Simulation summary

revPBE+D3(BJ) run on AgGaO₂ in I-42d (remark: doubtful) finished: average DOS within approximately ±0.2 eV of the Fermi level = 0.025 states/eV per atom
r2SCAN run on NaScSe₂O₆ in Pnma finished: a = 12.77 Å, length of lattice vector b = 5.506 Å, cell parameter along the c axis = 8.156 Å, density ρ = 3.729 g/cm3, mean distance to the closest neighbouring atom = 1.818 Å, minimum first-shell coordination distance d_min of Se = 1.698 Å; vs measured: a = 12.807, b = 5.465, c = 8.141 Å (298 K, diffraction, on the paper's own axes)
PBE run on FeCoB₂ in Cc finished: density ρ = 7.229 g/cm3, mean distance to the closest neighbouring atom = 1.963 Å, a = 6.111 Å, length of lattice vector b = 10.43 Å, cell parameter along the c axis = 4.980 Å, angle between the a and c axes of the conventional cell = 127.8 degrees
LDA run on GeSe, 2D form, -2% in-plane biaxial strain finished: elastic strain energy = 8.173 meV per atom, mean in-plane 2D stress (positive = tensile) = -1.780 N/m
SCAN run on CoPdSi₂ in P2₁ (remark: doubtful: it includes the strain energy of another functional's geometry) finished: enthalpy of formation = -0.40 eV atom⁻¹
PET-MAD-S 1.6 (machine-learned potential) run on ordered Ta₀.₅Nb₀.₅P in Imm2, -3% (010) biaxial strain finished: mean atomic volume = 15.3 A^3/atom
PW91 run on CaF2-type CoSi₂, -1% (001) biaxial strain (remark: without LO-TO splitting) finished: highest phonon wavenumber at q = 0 (without LO–TO splitting) = 342 cm^-1
LDA run on Rb₂VNbO₆ in Fm-3m finished: harmonic mean of the directional hole effective masses = 1.356 m_e